First-principles data

Calculations on 1T-TiTe2 (P-3m1) (-1.2% uniaxial strain along [1-100]) with PBE+D3(BJ) yield a cell parameter a of 3.666 Å, a unit-cell parameter c of 6.388 Å, a crystal density of 6.719 g/cc, an average nearest-neighbor distance ⟨dNN⟩ of 2.739 Å, a shortest Ti–neighbor distance in the first coordination shell of 2.739 Å and a longest Ti–neighbour distance in the first coordination sphere of 2.748 Å. As measured, unstrained TiTe2 (CdI2 type, P-3m1) has a = 3.757 Å. As measured, unstrained TiTe2 (P-3m1) has a density of 6.24 g/cm³.
Calculations on an ultrathin sheet of BiInSb4Te9 with PBEsol yield a cell parameter a of 4.249 Å, a b-axis length of 22.06 Å, an average nearest-neighbor distance ⟨dNN⟩ of 2.986 Å, a vertical distance between the top and bottom atoms of 7.396 Å, a shortest Sb–neighbor distance in the first coordination shell of 2.923 Å and a longest Sb–neighbour distance in the first coordination sphere of 3.170 Å.
With PBEsol, we obtain for SiP2O7 (P63/m) (-1% biaxial strain in the (0001) plane) a cell parameter a of 4.692 Å, a unit-cell parameter c of 12.09 Å, a crystal density of 2.912 g/cc, an average nearest-neighbor distance ⟨dNN⟩ of 1.549 Å, a shortest O–neighbor distance in the first coordination shell of 1.520 Å and a longest O–neighbour distance in the first coordination sphere of 1.569 Å. In experiments on unstrained SiP2O7 (AIII, monoclinic, P21/c), the density is 3.046 g/cm³ (single crystal, X-ray density, X-ray diffraction).
Calculations on monoclinic ordered CuIn0.5Al0.5O2 (#12) with r²SCAN yield a cell parameter a of 11.55 Å, a b-axis length of 3.053 Å, a unit-cell parameter c of 5.418 Å, a crystal density of 5.845 g/cc, an average nearest-neighbor distance ⟨dNN⟩ of 1.893 Å and a lattice angle β of the conventional cell of 98.18 deg.
With PBEsol, we obtain for NaCl-type sodium hydride a cell parameter a of 4.795 Å, a crystal density of 1.446 g/cc, an average nearest-neighbor distance ⟨dNN⟩ of 2.397 Å, a shortest H–neighbor distance in the first coordination shell of 2.397 Å and a longest H–neighbour distance in the first coordination sphere of 2.397 Å. Measurements on NaH (Fm-3m) find a = 4.89 Å (rock salt) and a density of 1.38 g/cm³ (rock salt, direct determination).
Calculations on orthorhombic PtPdSi2 (#31) (-1% equibiaxial strain in (001)) with LDA yield a cell parameter a of 3.491 Å, a b-axis length of 5.487 Å, a unit-cell parameter c of 6.018 Å, a crystal density of 10.30 g/cc, an average nearest-neighbor distance ⟨dNN⟩ of 2.409 Å and a shortest Pd–neighbor distance in the first coordination shell of 2.403 Å.
Calculations on rhombohedral AlB4N5 (#160) with PBEsol yield a cell parameter a of 2.665 Å, a unit-cell parameter c of 32.89 Å, a crystal density of 3.453 g/cc and an average nearest-neighbor distance ⟨dNN⟩ of 1.569 Å.
With PBEsol, we obtain for hexagonal hafnium nitride (HfN) (#194) ([0001] axis strained uniaxially by +1.2%) a cell parameter a of 3.124 Å, a unit-cell parameter c of 5.465 Å, a crystal density of 13.84 g/cc, an average nearest-neighbor distance ⟨dNN⟩ of 2.263 Å, a shortest N–neighbor distance in the first coordination shell of 2.263 Å and a longest N–neighbour distance in the first coordination sphere of 2.263 Å. In experiments on unstrained HfN (Fm-3m), the density is 14 g/cm³ (theoretical density).
Calculations on orthorhombic lead zirconate (PbZrO3) (#38) (-0.8% equibiaxial strain in (001)) with r²SCAN yield a cell parameter a of 4.105 Å, a b-axis length of 5.848 Å, a unit-cell parameter c of 6.067 Å, a crystal density of 7.899 g/cc, an average nearest-neighbor distance ⟨dNN⟩ of 2.096 Å and a shortest Zr–neighbor distance in the first coordination shell of 2.016 Å. In the lab, PbZrO3 (Amm2) shows a = 4.134, b = 5.89, c = 5.897 Å (diffraction, on the paper's own axes). In the lab, unstrained PbZrO3 (Pbam) shows a density of 8.3 g/cm³.
Calculations on monoclinic Ni3Sn2Sb2 (#8) with PBEsol yield a cell parameter a of 12.12 Å, a b-axis length of 4.031 Å, a unit-cell parameter c of 5.244 Å, a crystal density of 8.772 g/cc, an average nearest-neighbor distance ⟨dNN⟩ of 2.569 Å and a lattice angle β of the conventional cell of 103.9 deg.
With PBEsol, we obtain for Au6CdZrSe6 (R3) (+1.5% biaxial strain in the (0001) plane) a cell parameter a of 7.820 Å, a crystal density of 8.954 g/cc, an average nearest-neighbor distance ⟨dNN⟩ of 2.521 Å, a shortest Cd–neighbor distance in the first coordination shell of 2.631 Å and a longest Cd–neighbour distance in the first coordination sphere of 2.631 Å.
With PBE, we obtain for Fe2AlB2 MAB phase (+0.5% equibiaxial strain in (100)) a cell parameter a of 2.906 Å, a b-axis length of 11.08 Å, a unit-cell parameter c of 2.867 Å, a crystal density of 5.769 g/cc, an average nearest-neighbor distance ⟨dNN⟩ of 2.013 Å and a shortest Al–neighbor distance in the first coordination shell of 2.285 Å. In experiments on Fe2AlB2 (Cmmm), a = 2.924, b = 11.033, c = 2.87 Å (polycrystal, on the paper's own axes).
Calculations on rhombohedral Hf2PtNiSn2 (#160) (+1.5% equibiaxial strain in (0001)) with PBEsol yield a cell parameter a of 4.434 Å, a unit-cell parameter c of 21.16 Å, a crystal density of 11.73 g/cc, an average nearest-neighbor distance ⟨dNN⟩ of 2.639 Å, a shortest Pt–neighbor distance in the first coordination shell of 2.712 Å and a longest Pt–neighbour distance in the first coordination sphere of 2.734 Å.
With PBE, we obtain for trigonal GaAl2AsSb2 (#156) a cell parameter a of 4.288 Å, a unit-cell parameter c of 10.50 Å, a crystal density of 4.393 g/cc, an average nearest-neighbor distance ⟨dNN⟩ of 2.587 Å, a shortest Ga–neighbor distance in the first coordination shell of 2.649 Å and a longest Ga–neighbour distance in the first coordination sphere of 2.677 Å.
Calculations on rhombohedral KYS2 (#166) with PBE yield a cell parameter a of 4.053 Å, a unit-cell parameter c of 22.08 Å, a crystal density of 3.047 g/cc, an average nearest-neighbor distance ⟨dNN⟩ of 2.880 Å, a shortest S–neighbor distance in the first coordination shell of 2.771 Å and a longest S–neighbour distance in the first coordination sphere of 2.771 Å. Experiment gives it a = 4.022 Å (α-NaFeO2 type, X-ray diffraction).
Calculations on Al4P3As (Amm2) with PBEsol yield a cell parameter a of 3.909 Å, a b-axis length of 15.63 Å, a unit-cell parameter c of 11.05 Å, a crystal density of 2.712 g/cc and an average nearest-neighbor distance ⟨dNN⟩ of 2.382 Å.
With LDA, we obtain for MoB-type tungsten monoboride (-1% equibiaxial strain in (001)) a cell parameter a of 3.070 Å, a unit-cell parameter c of 16.92 Å, a crystal density of 16.21 g/cc, an average nearest-neighbor distance ⟨dNN⟩ of 2.067 Å, a shortest B–neighbor distance in the first coordination shell of 1.855 Å and a longest B–neighbour distance in the first coordination sphere of 1.855 Å. When unstrained WB (I41/amd) is measured, the density is 15.2 g/cm³ (298 K). When unstrained WB (α-MoB type, tetragonal, I41/amd) is measured, a = 3.115, c = 16.92 Å.
Calculations on hexagonal tin dioxide (SnO2) (#180) (P = 4 GPa) with r²SCAN yield a cell parameter a of 5.654 Å, a crystal density of 3.974 g/cc, an average nearest-neighbor distance ⟨dNN⟩ of 1.915 Å and a mean bond length between the Sn site and its 4 nearest neighbours of 1.915 Å. Measurements on SnO2 (cassiterite, P42/mnm) at ambient pressure find a density of 6.95 g/cm³ (single crystal).
Calculations on monoclinic In2Ga5As2Sb5 (#8) (-1% equibiaxial strain in (100)) with PBEsol yield a cell parameter a of 18.84 Å, a b-axis length of 4.273 Å, a unit-cell parameter c of 10.47 Å, a crystal density of 5.666 g/cc, an average nearest-neighbor distance ⟨dNN⟩ of 2.574 Å and a shortest Ga–neighbor distance in the first coordination shell of 2.458 Å.
Calculations on GeSb2Te4 (I-4m2) with r2SCAN+rVV10 yield a cell parameter a of 6.046 Å, a unit-cell parameter c of 11.96 Å, a crystal density of 6.281 g/cc, an average nearest-neighbor distance ⟨dNN⟩ of 2.988 Å and a min. NN distance for Ge of 2.940 Å. As measured, GeSb2Te4 (stable, layered, R-3m) has a density of 6.467 g/cm³ (calculated from lattice parameters).
With PBE+U, we obtain for Mg17Gd2Tc4 (I-42m) a cell parameter a of 10.04 Å and a unit-cell parameter c of 10.20 Å.
Calculations on trigonal ordered Cd0.25Zn0.75S (#156) with PBEsol yield a cell parameter a of 3.855 Å, a unit-cell parameter c of 12.74 Å, a crystal density of 4.424 g/cc, an average nearest-neighbor distance ⟨dNN⟩ of 2.339 Å, a shortest S–neighbor distance in the first coordination shell of 2.307 Å and a longest S–neighbour distance in the first coordination sphere of 2.504 Å.
Calculations on cesium silver bismuth chloride double perovskite with r²SCAN yield a cell parameter a of 10.81 Å, a crystal density of 4.187 g/cc, an average nearest-neighbor distance ⟨dNN⟩ of 2.921 Å, a shortest Cl–neighbor distance in the first coordination shell of 2.695 Å and a longest Cl–neighbour distance in the first coordination sphere of 2.708 Å. Experimentally, it has a = 10.777 Å (double perovskite).
With PBE+U, we obtain for monoclinic CaCr2GeO6 (#9) a cell parameter a of 10.17 Å, a b-axis length of 8.768 Å, a unit-cell parameter c of 5.153 Å and a lattice angle β of the conventional cell of 90.20 deg.
With PBEsol, we obtain for Cd3ZnS4 (P-43m) a cell parameter a of 5.705 Å, a crystal density of 4.748 g/cc, an average nearest-neighbor distance ⟨dNN⟩ of 2.406 Å, a shortest Zn–neighbor distance in the first coordination shell of 2.340 Å and a longest Zn–neighbour distance in the first coordination sphere of 2.340 Å.
Calculations on ReMoO5 (Cc) (+1% biaxial strain in the (100) plane) with PBE yield a cell parameter a of 12.69 Å, a b-axis length of 4.916 Å, a unit-cell parameter c of 5.512 Å, a crystal density of 7.138 g/cc, an average nearest-neighbor distance ⟨dNN⟩ of 1.899 Å and a shortest Re–neighbor distance in the first coordination shell of 1.861 Å.
With PBE, we obtain for tetragonal Tb2Ni6Ge5 (#139) a cell parameter a of 4.017 Å and a unit-cell parameter c of 25.16 Å.
With r²SCAN, we obtain for rhombohedral ordered Mg0.5Cd0.5S (#166) a cell parameter a of 3.772 Å, a unit-cell parameter c of 18.50 Å, a crystal density of 4.390 g/cc, an average nearest-neighbor distance ⟨dNN⟩ of 2.645 Å, a shortest Cd–neighbor distance in the first coordination shell of 2.717 Å and a longest Cd–neighbour distance in the first coordination sphere of 2.717 Å.
With r²SCAN, we obtain for WMoO6 (Imma) (at 1.5 GPa) a cell parameter a of 7.474 Å, a b-axis length of 7.475 Å, a unit-cell parameter c of 7.975 Å, a crystal density of 5.603 g/cc, an average nearest-neighbor distance ⟨dNN⟩ of 1.810 Å and a shortest Mo–neighbor distance in the first coordination shell of 1.721 Å.
Calculations on body-centered cubic potassium (P = 3 GPa) with PBE yield a cell parameter a of 4.629 Å, a crystal density of 1.309 g/cc, an average nearest-neighbor distance ⟨dNN⟩ of 4.009 Å, a shortest K–neighbor distance in the first coordination shell of 4.009 Å, a longest K–neighbour distance in the first coordination sphere of 4.009 Å and a volume change of -32.70 %. In the lab, K (bcc, Im-3m) at ambient pressure shows a = 5.225 Å (0 K). In the lab, K (cubic, Im-3m) at ambient pressure shows a density of 0.86 g/cm³ (293 K).
With PBE, we obtain for rhombohedral ordered Sc0.8Al0.2N (#166) (+1% equibiaxial strain in (0001)) a cell parameter a of 3.174 Å, a unit-cell parameter c of 38.17 Å, a crystal density of 4.143 g/cc, an average nearest-neighbor distance ⟨dNN⟩ of 2.221 Å, a shortest Sc–neighbor distance in the first coordination shell of 2.249 Å and a longest Sc–neighbour distance in the first coordination sphere of 2.253 Å.
With PBEsol, we obtain for wurtzite lithium fluoride a cell parameter a of 3.096 Å, a unit-cell parameter c of 4.810 Å, a crystal density of 2.158 g/cc and an average nearest-neighbor distance ⟨dNN⟩ of 1.864 Å. In the lab, LiF (Fm-3m) shows a density of 2.64 g/cm³ (single crystal, 295.4 K).